Calculated properties

Task: estimate the r2SCAN meta-GGA result for Cl2 Cu1 K2 O4 S1 [Pnma, #62].
Answer: density 2.66 g/cm³, energy above competing phases -21 meV/atom and cohesive energy 3.93 eV/atom
In experiments on it, the density is 2.678 g/cm³ (chlorothionite, calculated from cell, X-ray cell).

Task: estimate the DFT (PBE) result for Be1 C1 N2 [I4̄3m, #217].
Answer: magnetic moment 0.00 μB/atom

Task: estimate the r2SCAN meta-GGA result for H5 K3 Zn1 [I4/mcm, #140].
Answer: volume 17.2 Å³/atom
Measurements on H5 K3 Zn1 (I4/mcm) find a volume of 17.83 Å³/atom (diffraction).

Task: estimate the r2SCAN meta-GGA result for Al1 B1 C1 Ni1 O6 [R3̄, #148].
Answer: theoretical band gap 1.69 eV

Task: estimate the DFT (PBE) result for Cr1 F1 Na2 O2 [P6₃mc, #186].
Answer: magnetic moment 0.00 μB/atom

Task: estimate the r2SCAN meta-GGA result for HgBr [I4/mmm].
Answer: electronic permittivity 5.82

Task: estimate the r²SCAN+U result for Ba2 Mn1 O6 Po1 [Fm3̄m, #225].
Answer: density 7.43 g/cm³

Q: What does r²SCAN+rVV10 give for Ag2 Hg3 S4 [Pban, #50]?
A: The density is 6.86 g/cm³, the energy above competing phases is 75 meV/atom and the cohesive energy is 2.44 eV/atom.

Task: estimate the r²SCAN+U result for Fe3Cr2O6 [P-1].
Answer: magnetic moment 0.00 μB/atom

Q: What does r²SCAN+U+rVV10 give for nickel(II) chloride (NiCl₂) [Pnnm, #58]?
A: The largest altermagnetic splitting is 0.52 eV, the mean altermagnetic splitting is 0.051 eV and the lead of the best altermagnetic order over the best other is 16.4 meV per magnetic atom.

Task: estimate the HSE06 hybrid DFT result for Li4 O8 Si3 [P4̄, #81].
Answer: theoretical least direct gap 7.47 eV

Task: estimate the DD-r²SCANH with spin-orbit coupling result for BaLu2F8 [C2/m].
Answer: theoretical band gap 12.31 eV

Task: estimate the HSE06 hybrid DFT result for cubic cesium lead trifluoride.
Answer: theoretical band gap 3.71 eV

Task: estimate the r2SCAN meta-GGA result for Tl5Mo6Te8 [Pm] (no spin).
Answer: density 7.38 g/cm³, cohesive energy 3.61 eV/atom and states at Fermi level 0.166 per eV per atom

Q: What does DFT-LDA give for In1 N1 Pb1 Ti6 [P4mm, #99]?
A: The density is 7.48 g/cm³ and the states at Fermi level is 1.19 per eV per atom.

Q: What does DD-r²SCANH with spin-orbit coupling give for Pb2BiSbO6 [R-3]?
A: The theoretical band gap is 3.15 eV.

Task: estimate the RPBE against the same mixture result for SiB6O11 [C2] (compare: mixture).
Answer: energy in RPBE above the mixture of its competing phases -43 meV per atom

Q: What does r²SCAN+rVV10 give for BaPtAs2 [Cmcm]?
A: The shear modulus is 23.9 GPa and the Young's modulus is 63.5 GPa.

Q: What does r2SCAN meta-GGA give for rhombohedral KNbO3 [R3m]?
A: The density is 4.59 g/cm³, the energy above competing phases is -65 meV/atom and the cohesive energy is 5.94 eV/atom.
In experiments on KNbO3 (perovskite type), the density is 4.62 g/cm³ (X-ray cell volume).

Q: What does DFT (PBE) give for Li1 O2 Sb1 [P2₁/c, #14]?
A: The volume is 15.8 Å³/atom.

Task: estimate the r²SCAN+rVV10 result for Cs1 F3 O1 V1 [P4mm, #99].
Answer: density 4.34 g/cm³, energy above competing phases 43 meV/atom and cohesive energy 4.97 eV/atom

Task: estimate the r²SCAN+rVV10 result for Fe1 K2 O4 Si1 [I4̄, #82] (remark: the magnetic order is undecided).
Answer: largest atomic moment 3.23 μB, magnetisation 0.40 T and lead of parallel spins over the best other order 0.0 meV per magnetic atom

Task: estimate the r2SCAN meta-GGA result for Cu1 Mn2 Na1 O6 [P6₃/mcm, #193].
Answer: volume 12.0 Å³/atom

Task: estimate the r²SCAN+D4 result for I4 Li2 Pt1 [Cmcm, #63].
Answer: formation energy -0.79 eV/atom